DFT results

At the HSE level, FrNiH [Cmcm] shows a cell volume per atom of 24.5 Å³ per atom.
At the LDA level, NbV5In2 [I4/mmm] shows a cell volume per atom of 15.1 Å³ per atom.
At the GGA-PBEsol level, ScInAl2N4 [I-4] shows a cell volume per atom of 12.5 Å³ per atom.
According to GGA-PBEsol, ordered Si0.5Ge0.5O2 [P1] (+0.5% (100) biaxial strain) has an ε_s of 5.5.
At the r²SCAN level, Y2BiSbSe6 [Pm] shows a calculated VBM–CBM gap of 0.92 eV.
At the PBEsol+D3(BJ) level, Ba3Sr3As2PBr3 [Cm] shows a mixing energy relative to BaSrPBr and BaSrAsBr in the R3m structure of 0.560 meV/atom.
At the PET-MAD-S 1.6 (machine-learned potential) level, RbCsSc2Te4 [P-6m2] shows a heat of formation of -1.51 eV per atom.
At the LDA level, BaMgF2 [R-3m] (remark: without LO-TO splitting) shows a highest phonon wavenumber at q = 0 (without LO–TO splitting) of 369 cm⁻¹.
According to r²SCAN, Sr2Au [Cmce] has a heat of formation of -0.55 eV per atom.
At the GGA-PBEsol level, LaAgSSe [R-3m] shows a cell volume per atom of 24.3 Å³ per atom.
At the LDA level, La2YC3O9F3 [Amm2] shows a calculated VBM–CBM gap of 4.24 eV.
According to r²SCAN, Nb (-1% (001) biaxial strain) has a density of states within about 0.2 eV of the Fermi energy of 1.460 states/eV per atom, an avg. Fermi velocity v_F of 5.814 10⁵ m/s, an isotropically averaged Drude plasma energy of 9.345 eV, a bare in-plane plasma frequency ω_p,ab of 9.396 eV, an intraband plasma frequency ω_p (E ∥ c) of 9.244 eV and a (ρλ)_avg over directions of 3.933 10⁻¹⁶ Ω m². When unstrained Nb (Im-3m) is measured, the plasma energy is 7.91 eV (from infrared Drude fit, optical), the plasma energy is 7.21 eV (from infrared Drude fit, optical) and the product of resistivity and mean free path is 3.72 10⁻¹⁶ Ω m² (the material constant of Mayadas et al.).
According to optPBE-vdW, Cd2MnCl6 [P-31m] has a heat of formation of -1.29 eV per atom.
According to OFR2, In3Al2N2As3 [R3m] has a heat of formation of -0.20 eV per atom.
At the r2SCAN+rVV10 level, PbSe [P4/nmm] (remark: without LO-TO splitting) shows a highest phonon wavenumber at q = 0 (without LO–TO splitting) of 112 cm⁻¹.
According to DSH, chalcopyrite CuGaS2 [I-42d] has a calculated VBM–CBM gap of 2.80 eV. Experiment gives it a band gap of 2.4 eV (chalcopyrite, direct).
According to GGA-PBEsol, Hf3TiIn [Imm2] (remark: without LO-TO splitting) has a highest phonon wavenumber at q = 0 (without LO–TO splitting) of 211 cm⁻¹.
At the r²SCAN level, Ca3CdO4 [Pmmm] (-1% (001) biaxial strain) shows an a-axis lattice constant of 3.347 Å, a b-axis length of 4.726 Å, a lattice parameter c of 6.761 Å, a D_calc of 4.605 g/cm^3, a mean NN distance of 2.363 Å and a minimum first-shell distance around O of 2.362 Å.
At the PBEsol+DMFT level, Mn2CoGa [F-43m] (+0.8% (111) biaxial strain) shows a calculated VBM–CBM gap of 0.00 eV. Experimentally, unstrained Mn2CoGa (F-43m) has a band gap of 0 eV (metallic, no gap).
According to r2SCAN+rVV10, 2H-WS2 (uniaxial [1-100] strain of -4.5%) has a cell volume per atom of 17.6 Å³ per atom. Experiment gives unstrained WS2 (P63/mmc) a volume of 17.68 Å³/atom (diffraction).
According to MACE-MPA-0 (machine-learned potential), Mg3Zn2S3Se2 [Cm] has a shear modulus (VRH average) of 21.79 GPa, an E_Hill of 57.87 GPa, a highest Γ-point phonon frequency of the simulation cell of 334.4 cm⁻¹, a mixing energy relative to Zn5S3Se2 and Mg5S3Se2 in the Cm structure of 19.71 meV/atom, a VRH Poisson's ratio of 0.328 and a polycrystalline longitudinal sound velocity of 5.122 km/s.
According to MACE-MPA-0 (machine-learned potential), SrAlGaB2O7 [R3] (+3% (0001) biaxial strain) has a cell volume per atom of 15.3 Å³ per atom.
According to GGA-PBEsol, NbTiSi [P-62m] (remark: doubtful) has a bulk resistivity at room temperature of 101.3 μΩ cm.
At the MACE-MPA-0 (machine-learned potential) level, CaAlGaSe4 [Ama2] shows a cell volume per atom of 26.2 Å³ per atom.